Simulation summary

ordered Ta0.5Nb0.5W3 [P4/mmm] by WC (remark: doubtful: the k-mesh, or the interpolation on it, may be too coarse) -> density of states within about 0.2 eV of the Fermi level 0.379 states/eV per atom
ordered Mg0.8Cd0.2S [R3m] by r2SCAN meta-GGA -> electron effective mass 0.28 m_e
KPbSb [P63mc] by r2SCANh -> computed band gap 0.8 eV
Ba3V2O8 [R-3m], -1.5% biaxial strain in the (0001) plane by TM -> energy relative to the unstrained cell 3.111 meV/atom, mean in-plane stress, positive in tension -2.016 GPa
platinum monosulfide (PtS) [P42/mmc], -0.5% uniaxial strain along [100] by DFT (PBEsol) -> volume 18 Å³/atom [expt.: unstrained PtS (P42/mmc): volume = 18.36 Å³/atom (diffraction)]
ordered Cd0.75Zn0.25S0.75Se0.25 [Pm] by CAM-B3LYP+SOC -> volume 25 Å³/atom
tantalum dioxyfluoride (TaO2F) [Imma] by r2SCAN meta-GGA -> lattice constant a 5.615 Å, lattice constant b 7.665 Å, lattice constant c 5.638 Å, density 6.349 g/cm³, mean distance to the nearest neighbour 1.946 Å
Cs2InScS4 [P-3m1] by r2SCAN-L -> volume 26 Å³/atom
VPtGa [P63/mmc] by r2SCAN meta-GGA (remark: not the ground state; doubtful) -> formation energy -0.5 eV/atom
Ge3Si2C [P3m1] by HISS -> elastic Debye temperature 524.3 K
L12 NbRu3 by DFT-LDA -> lowest optical phonon at the zone centre (negative if imaginary) 147.9 cm⁻¹
BaRu [P63/mmc] by HSE06 hybrid DFT -> density of states within about 0.2 eV of the Fermi level 0.886 states/eV per atom, mean Fermi velocity 5.157 10⁵ m/s
Cu2Al3 [P-3m1] by r2SCAN meta-GGA -> volume 15 Å³/atom
KInS [Cmcm] by r2SCAN meta-GGA -> lattice constant a 3.956 Å, lattice constant b 14.89 Å, lattice constant c 6.060 Å, density 3.461 g/cm³, mean distance to the nearest neighbour 2.759 Å
lithium niobate-type magnesium metatitanate, +1% biaxial strain in the (10-10) plane by r2SCAN+D3(BJ) -> mean electronic relative permittivity 4.655, long-wavelength refractive index (mean over directions) 2.158 [expt.: unstrained MgTiO3 (geikielite (hexagonal), R-3): refractive index = 2.19 (mean index)]
Hg4Zn2SeTe5 [Cm] by HSE06 hybrid DFT -> volume 32 Å³/atom
perovskite Ti3AlC, +2.25% uniaxial strain along [110], other dimensions held by DFT (PBEsol) -> lowest optical phonon at the zone centre (negative if imaginary) 217.9 cm⁻¹
Ba2V3O9 [P21], +2.25% uniaxial strain along [001] by HSEsol -> volume 15 Å³/atom [expt.: unstrained Ba2V3O9 (P21): volume = 14.70 Å³/atom (diffraction)]
C15 NaPt2 [Fd-3m] by MS-PBEl (remark: doubtful) -> density of states within about 0.2 eV of the Fermi level 0.386 states/eV per atom
ordered WVS0.5Se3.5 [P3m1] by r2SCAN+rVV10 -> density 7.210 g/cm³, mean distance to the nearest neighbour 2.489 Å, lattice constant a 3.298 Å, lattice constant c 25.78 Å, mean distance from the V site to its 6 nearest neighbours 2.459 Å
MgCdZnS3 [R3m], +2% uniaxial strain along [11-20] by r2SCAN meta-GGA -> lattice constant c 29.33 Å, density 3.645 g/cm³, mean distance to the nearest neighbour 2.411 Å, shortest distance from Cd to its first shell of neighbours 2.512 Å, longest distance from Cd to its first shell of neighbours 2.541 Å, mean transverse strain -0.673 %
ordered Hf0.5Zr0.5W2 [F-43m] by AM05 -> volume 18 Å³/atom
CaZrN2 [R-3m], at 3 GPa by r2SCAN meta-GGA -> computed band gap 0.8 eV
Lu2PdAg [P4/mmm] by r2SCAN meta-GGA -> lowest optical phonon at the zone centre (negative if imaginary) 67.94 cm⁻¹
ordered BaZn0.75Hg0.25As [P1] by HSE06 hybrid DFT -> computed band gap 0.8 eV
SnHg3STe3 [Pmm2] by DFT (PBEsol) -> lowest optical phonon at the zone centre (negative if imaginary) 12.43 cm⁻¹
ZnHfN2 [P3m1] by DFT (PBEsol) -> computed band gap 2.3 eV
SrMgAu2Si2 [P-3m1], on the lattice of SrMgCu2Si2 by DFT (PBEsol) (remark: without LO-TO splitting) -> highest zone-center phonon 359 cm-1
YSc2AlInN5 [Cm] by r2SCAN meta-GGA -> mean electronic relative permittivity 7.886, long-wavelength refractive index (mean over directions) 2.808
Be2CdZnSe4 [P3m1] by DFT (PBEsol) (remark: without LO-TO splitting) -> highest zone-center phonon 536 cm-1
SrSn4Se5 [Immm], -3% uniaxial strain along [010] by HISS -> computed band gap 0.4 eV
In2CO [R-3m] by HSE06 hybrid DFT -> computed band gap 0.0 eV